First-principles data

At the DFT-r2SCAN level, Li3PrAs2 (space group P-3m1) shows a volume of 18.8 Å³ per atom.
At the DFT-PBEsol level, RhPdH3 (space group R3m) shows a density of 9.20 g/cm³ and a states at Fermi level of 0.24 per eV per atom.
According to an optimally tuned hybrid (PBE-based), CsCaSb (space group P4/nmm) has a tuned share of exact exchange at short range of 34.0 % and a spread of the Wannier function that it's tuned on of 4.60 Å².
According to DFT-r2SCAN, Ca3Ni2Be2P4 (space group P-3m1) has a density of 3.37 g/cm³, a cohesive energy of 4.28 eV/atom and a states at Fermi level of 0.31 per eV per atom.
According to DFT-r2SCAN, Co5Ga3 (space group P4/mmm) has a formation energy of -0.09 eV per atom.
At the DFT-PBE level, CePt3Al2 (space group P6/mmm) shows a formation energy of -1.03 eV per atom.
At the DFT-r2SCAN level, CsRb3NaAu5 (space group P4mm) shows a formation energy of -0.28 eV per atom.
According to DFT-r2SCAN, rock-salt YSb (space group Fm-3m) has a volume of 29.9 Å³ per atom. In the lab, it shows a volume of 29.28 Å³/atom (diffraction).
At the DFT-r2SCAN level, Mn8Ir2Pt7Ga2 (space group I4mm) shows a volume of 15.0 Å³ per atom.
At the DFT-r2SCAN level, LiIrH8 (space group P42/n) shows a volume of 8.8 Å³ per atom.
According to DFT-r2SCAN, La3Pt4Ge4 (space group Imm2) has a net magnetic moment of 0.00 μB per atom.
At the r2SCAN+rVV10 level, Rb2NaRhF6 (space group Fm-3m) shows a formation energy of -2.69 eV per atom.